formula & space group & case & method & remark & calculated band gap [eV] & experiment \\
\hline
Li4 N4 Nb1 Sc1 & P2/m & - & PBE & - & 0.9 & - \\
BaCaHf2O6 & Amm2 & on the lattice of BaCaTi2O6 & revPBE & - & 4.2 & - \\
pyrite-type ruthenium ditelluride & - & - & GLLB-SC & - & 0.5 & band gap 0.39 eV (single crystal, optical absorption) \\
Ag2 Nb1 O6 Ta1 & R3 & - & PBEsol & doubtful & 1.6 & - \\